[EAM (force field)] A15 Mo3Pt in Pm-3n, no. 223: atomic volume = 16.0 Å3/atom; vs experiment: volume 15.50 Å³/atom (diffraction)
[GAM] Cu2HgGeSe2Te2 in Amm2: atomic volume = 28.7 Å3/atom
[GGA-PBEsol] FeMnNiPt in Pmmm, no. 47, at 3 GPa: magnetic moment = 0.00 Bohr magnetons per atom
[PET-MAD-S 1.6 (machine-learned potential)] AtO4Y3 in P4/mmm, no. 123: bulk modulus B_0 = 70 GPa
[GGA-PBEsol] As3HfNi4PTiZr in Pm, no. 6, -1% biaxial strain in the (001) plane: atomic volume = 14.6 Å3/atom
[PET-OMat-S (machine-learned potential)] Al3CoGaRuSc3 in Pm, no. 6, Pm order with 67% unlike pairs: enthalpy of formation = -0.57 eV/atom
[r2SCAN meta-GGA] Cu2SnS2Se in Cmc21: atomic volume = 21.0 Å3/atom
[r2SCAN+D3(BJ)] Br2Cl4HOs in C2/m, no. 12, -1% biaxial strain in the (100) plane: magnetic moment = 0.38 Bohr magnetons per atom
[GGA-PBEsol] Cu3NbS3Se in R3m, no. 160: enthalpy of formation = -0.60 eV/atom
[GGA-PBEsol] CsLaPbF6 in P321, P3 order with 40% unlike pairs: energy relative to the P3 ordering with 60% unlike pairs = 7.193 meV atom⁻¹
[HSE06 hybrid DFT] KNaSr2Cl6 in R3, +1.5% uniaxial strain along [11-20]: a-axis lattice constant = 7.449 Å, c = 19.63 Å, mass per unit volume = 2.352 g/cc, average nearest-neighbour interatomic distance = 2.898 Å, minimum first-shell distance around Sr = 2.868 Å, distance from strontium to the furthest atom in its first coordination sphere = 2.944 Å
[r2SCAN+rVV10] Ag5Au3 in P2/m: enthalpy of formation = -0.05 eV/atom
[PET-OMAD-S+D3(BJ) (machine-learned potential)] ordered In0.8Ga0.2N in I-4m2, no. 119: atomic volume = 14.4 Å3/atom
[r2SCAN meta-GGA] AlK2O6Ta in Fm-3m, no. 225, -4.5% uniaxial strain along [001]: electronic density of states near the Fermi level (within about 0.2 eV) = 0.593 states/eV per atom, total energy per atom referenced to zero strain = 23.50 meV atom⁻¹, σ_uniaxial (tensile > 0) = -15.16 GPa
[GGA-PBEsol] Co3Pd5 in P4/mmm, no. 123, -3% biaxial strain in the (001) plane: a-axis lattice constant = 2.586 Å, c = 15.34 Å, mass per unit volume = 11.48 g/cc, average nearest-neighbour interatomic distance = 2.584 Å, minimum first-shell distance around Pd = 2.582 Å, distance from palladium to the furthest atom in its first coordination sphere = 2.807 Å
[GGA-PBEsol] C3Pb2Ta5 in R-3m, no. 166: atomic volume = 14.9 Å3/atom